First-principles data

| formula | space group | method | remark | magnetic moment [μB/atom] | experiment |
|---|---|---|---|---|---|
| W$_{15}$Te$_6$Se$_{10}$S$_{14}$ | P$\bar{6}$, No. 174 | r2SCAN+rVV10 | - | 0.00 | - |
| RhGe | Cmcm | DFT-r2SCAN | - | 0.00 | - |
| CrAlP | I4mm, No. 107 | r2SCAN+rVV10 | - | 0.00 | - |
| Tl$_2$Ga$_4$Te$_9$ | P4/m, No. 83 | DFT-r2SCAN | - | 0.00 | - |
| TiRuBeSn | F$\bar{4}$3m, No. 216 | DFT-r2SCAN | - | 0.00 | - |
| ScHfInN | P$\bar{3}$m1, No. 164 | DFT-PBEsol | - | 0.00 | - |
| Li$_2$Cd$_3$SiTe$_6$ | P1, No. 1 | DFT-r2SCAN | - | 0.00 | - |
| ScInS$_2$ | R$\bar{3}$m, No. 166 | DFT-r2SCAN | - | 0.00 | - |
| MnCoB2 | Pmc21 | DFT-r2SCAN | - | 0.58 | Co0.5Mn0.5B (alloy, Pnma): saturation moment per atom = 0.4245 μB (VSM) |
| FeRuSi$_3$ | P2$_1$/c, No. 14 | DFT-r2SCAN | - | 0.00 | - |
| Co2Cu | Immm | DFT-r2SCAN | - | 1.23 | - |
| chalcopyrite MgSiN$_2$ | - | r2SCAN+rVV10 | - | 0.00 | - |
| ZrAgIn | F$\bar{4}$3m, No. 216 | DFT-r2SCAN | - | 0.00 | - |
| ZnFeAl$_4$O$_8$ | F$\bar{4}$3m, No. 216 | r2SCAN+U | - | 0.00 | - |
| Ti$_3$SiC$_3$ | P6$_3$mc, No. 186 | DFT-r2SCAN | - | 0.00 | - |
| 3R-NbS$_2$ | - | rev-vdW-DF2 | - | 0.00 | - |
| PtSnS$_3$ | R$\bar{3}$, No. 148 | r2SCAN+rVV10 | - | 0.00 | - |
| Sc3HfN4 | Pm-3m | DFT-PBEsol | - | 0.00 | - |
| Al$_2$Nb$_6$O$_{11}$ | P$\bar{3}$m1, No. 164 | DFT-HSE06 | - | 0.00 | - |
| CdCl2 | P-3m1 | HSE06+D3 | - | 0.00 | - |
| Tl$_2$La$_4$Ag$_4$Te$_9$ | C2/m, No. 12 | DFT-r2SCAN | - | 0.00 | - |
| kyanite (Al$_2$SiO$_5$) | P$\bar{1}$, No. 2 | DFT-HSE06 | - | 0.00 | - |
| HfTaP$_2$ | Imm2, No. 44 | DFT-r2SCAN | the magnetic order is undecided | 0.12 | - |
| Lu3Se2S2 | C2/m | r2SCAN+rVV10 | - | 0.00 | - |